crystal	space group	case	functional	remark	result	lab value
Ge5SiN8	I-4	-	GGA-PBE	-	lattice constant a 6.830 angstrom; unit-cell edge length c 6.768 angstrom; crystallographic density Dx 5.294 g/cm3; average nearest-neighbor distance 1.819 angstrom; minimum first-shell distance around Si 1.765 angstrom; largest Si–ligand distance in the first coordination shell 1.765 angstrom	-
Pt2GeSi	Pmc21, orthorhombic	under biaxial strain of +1% in the (001) plane	GGA-PBEsol	-	lattice constant a 3.690 angstrom; b lattice parameter 6.083 angstrom; unit-cell edge length c 5.603 angstrom; crystallographic density Dx 12.96 g/cm3; average nearest-neighbor distance 2.441 angstrom; minimum first-shell distance around Ge 2.495 angstrom	-
Ba2FeTaO6	P4/mmm, tetragonal	under biaxial strain of -1.5% in the (001) plane	GGA-PBE	not the ground state	lattice constant a 3.966 angstrom; unit-cell edge length c 8.625 angstrom; crystallographic density Dx 7.436 g/cm3; average nearest-neighbor distance 2.146 angstrom; minimum first-shell distance around Ta 1.983 angstrom; largest Ta–ligand distance in the first coordination shell 1.994 angstrom	-
MgZnSe2	P3m1, trigonal	uniaxial [1-100] strain of +1%	GGA-PBE	-	lattice constant a 4.174 angstrom; unit-cell edge length c 6.772 angstrom; crystallographic density Dx 4.053 g/cm3; average nearest-neighbor distance 2.514 angstrom; minimum first-shell distance around Se 2.487 angstrom; largest Se–ligand distance in the first coordination shell 2.609 angstrom	-
CeAuSn	P63mc	+2% uniaxial strain along [0001]	GGA-PBEsol	-	lattice constant a 4.711 angstrom; unit-cell edge length c 7.551 angstrom; crystallographic density Dx 10.43 g/cm3; average nearest-neighbor distance 2.886 angstrom; minimum first-shell distance around Ce 3.058 angstrom; largest Ce–ligand distance in the first coordination shell 3.775 angstrom	unstrained CeAuSn (P63mc): a = 4.727, c = 7.716 Å (diffraction)
HfTiSi2	P21/m, monoclinic	-	GGA-PBEsol	-	lattice constant a 5.099 angstrom; b lattice parameter 3.685 angstrom; unit-cell edge length c 6.673 angstrom; crystallographic density Dx 7.485 g/cm3; average nearest-neighbor distance 2.516 angstrom; β (conventional cell) 91.03 °	-
HfSnC2O8	I-4m2, tetragonal	at 1.5 GPa	GGA-PBEsol	-	lattice constant a 6.413 angstrom; unit-cell edge length c 5.389 angstrom; crystallographic density Dx 6.731 g/cm3; average nearest-neighbor distance 1.519 angstrom; Sn-site bond length averaged over the 8 nearest neighbours 2.143 angstrom	-
tetragonal spinel LiZnNbO4	-	uniaxial [001] strain of -0.8%	GGA-PBEsol	-	lattice constant a 6.082 angstrom; unit-cell edge length c 8.281 angstrom; crystallographic density Dx 4.971 g/cm3; average nearest-neighbor distance 1.931 angstrom; minimum first-shell distance around Nb 1.871 angstrom; largest Nb–ligand distance in the first coordination shell 2.156 angstrom	unstrained LiZnNbO4 (spinel-type, tetragonal, P4122): a = 6.079, c = 8.401 Å (powder)
HgGeO3	R32	-1% biaxial strain in the (0001) plane	GGA-PBEsol	-	lattice constant a 5.449 angstrom; unit-cell edge length c 13.57 angstrom; crystallographic density Dx 9.175 g/cm3; average nearest-neighbor distance 1.985 angstrom; minimum first-shell distance around Hg 2.184 angstrom; largest Hg–ligand distance in the first coordination shell 2.184 angstrom	-
Mn3Co3Pt2	P-4m2, tetragonal	uniaxial [001] strain of +1%	GGA-PBE	-	lattice constant a 3.681 angstrom; unit-cell edge length c 7.704 angstrom; crystallographic density Dx 11.64 g/cm3; average nearest-neighbor distance 2.603 angstrom; minimum first-shell distance around Co 2.603 angstrom; largest Co–ligand distance in the first coordination shell 2.718 angstrom	-
MnFe3B4	Pm, monoclinic	-	GGA-PBE	-	lattice constant a 4.032 angstrom; b lattice parameter 2.956 angstrom; unit-cell edge length c 5.410 angstrom; crystallographic density Dx 6.844 g/cm3; average nearest-neighbor distance 1.968 angstrom; β (conventional cell) 90.07 °	-
HfPtS2Se2	Pm, monoclinic	uniaxial [010] strain of -2%	PBE+D3(BJ)	-	lattice constant a 5.832 angstrom; b lattice parameter 3.576 angstrom; unit-cell edge length c 5.975 angstrom; crystallographic density Dx 7.936 g/cm3; average nearest-neighbor distance 2.471 angstrom; minimum first-shell distance around Hf 2.479 angstrom	-
Hf4ZrN5	I4/m, tetragonal	under biaxial strain of +0.8% in the (001) plane	r²SCAN	-	lattice constant a 7.214 angstrom; unit-cell edge length c 4.515 angstrom; crystallographic density Dx 12.37 g/cm3; average nearest-neighbor distance 2.250 angstrom; minimum first-shell distance around N 2.249 angstrom; largest N–ligand distance in the first coordination shell 2.331 angstrom	-
LiMn2AsO6	Cmm2, orthorhombic	-	PBE+U	-	lattice constant a 7.474 angstrom; b lattice parameter 7.551 angstrom; unit-cell edge length c 3.922 angstrom	-
Sc3CoGe3	Pnma	-	GGA-PBE	-	lattice constant a 11.89 angstrom; b lattice parameter 4.046 angstrom; unit-cell edge length c 10.27 angstrom	-
Zn2SSe	P-4m2	-	GGA-PBE	-	lattice constant a 3.954 angstrom; unit-cell edge length c 5.588 angstrom; crystallographic density Dx 4.596 g/cm3; average nearest-neighbor distance 2.400 angstrom; minimum first-shell distance around S 2.379 angstrom; largest S–ligand distance in the first coordination shell 2.379 angstrom	-